| compound | symmetry | case | measured | theory | atomic volume [A^3/atom] |
|---|---|---|---|---|---|
| Na4FeO3 | Pmmn | - | Na4FeO3 (Cc): volume 14.99 Å³/atom (diffraction) | r2SCAN | 16.5 |
| TaN₂H | Pnma, No. 62 | - | - | r2SCAN+D4 | 8.5 |
| Bi₂InBa | Imm2, No. 44 | - | - | PBE | 36.2 |
| Be2PtS3 | P42/mmc | - | - | HSEsol | 15.5 |
| molybdenum(VI) oxide | P2₁/m, No. 11 | nonmagnetic calculation | MoO3 (Pnma): volume 12.69 Å³/atom (diffraction) | r2SCAN+rVV10 | 13.3 |
| calcium metaborate | C2, No. 5 | - | CaB2O4 (Pccn): volume 10.35 Å³/atom (diffraction) | r2SCAN | 9.0 |
| SnFeLaSrO₆ | Pc, No. 7 | - | - | r2SCAN+U | 12.8 |
| Tl₃Mg₄Gd | Amm2, No. 38 | - | - | r2SCAN | 24.8 |
| hexagonal rubidium antimonide | - | - | - | r2SCAN+rVV10 | 47.9 |
| NiLiF₃ | R3c, No. 161 | - | - | r2SCAN | 10.0 |
| Y2BeB2O7 | P-421m | - | - | HSE06 | 9.6 |
| CuCsH₄ | I4/mcm, No. 140 | - | - | r2SCAN | 18.0 |
| AgCs₂IBr₂ | Pnma, No. 62 | - | - | HSEsol | 40.3 |
| VNbK₂Cl₆ | C2/m, No. 12 | - | - | r2SCAN+U | 25.9 |
| AlCo₄Mn₃C | Pmmm, No. 47 | - | - | r2SCAN | 11.2 |
| EuNbN2 | Fd-3m | - | - | r2SCAN | 12.8 |
| CaCrO4 | I41/amd | - | volume 13.89 Å³/atom (diffraction) | PBE | 14.1 |
| Pt₃Rh₆B | P3̄1m, No. 162 | - | - | r2SCAN | 13.7 |
| PbCd₃Cs₂ | Pmma, No. 51 | - | - | r2SCAN | 37.8 |
| rock-salt thulium arsenide | Fm3̄m, No. 225 | - | volume 23.28 Å³/atom (diffraction) | PBE | 23.6 |
| WNa₂Cl₆ | P3̄1c, No. 163 | - | - | r2SCAN+rVV10 | 24.4 |
| Zn₂Ba₃F₁₀ | I4/mmm, No. 139 | nonmagnetic calculation | - | r2SCAN | 15.8 |
| Pd2Se3S | P21 | - | - | r2SCAN+rVV10 | 21.2 |
| Cr₂CCl₂ | R3̄m, No. 166 | - | - | r2SCAN | 15.4 |
| BiSmO | P4/nmm, No. 129 | - | - | r2SCAN | 22.8 |
| Cu₂ZrSi₂ | I4/mmm, No. 139 | - | - | r2SCAN | 14.2 |
| 1T-tantalum(IV) sulfide | - | - | TaS2 (Fmm2): volume 35.06 Å³/atom (diffraction) | r2SCAN+rVV10 | 19.5 |
| CoNiBa₂O₅ | C2, No. 5 | - | - | r2SCAN | 15.0 |
| Au₇Pd₂P | Cmcm, No. 63 | - | - | r2SCAN | 16.9 |
| Ni₃TiSi₂ | P6/mmm, No. 191 | - | - | r2SCAN | 12.3 |
| Co₃Sb₄O₆F₆ | I4̄3m, No. 217 | - | volume 14.38 Å³/atom (293 K, diffraction) | PBE | 14.9 |
| AlSc | Fd3̄m, No. 227 | - | - | PBE | 19.6 |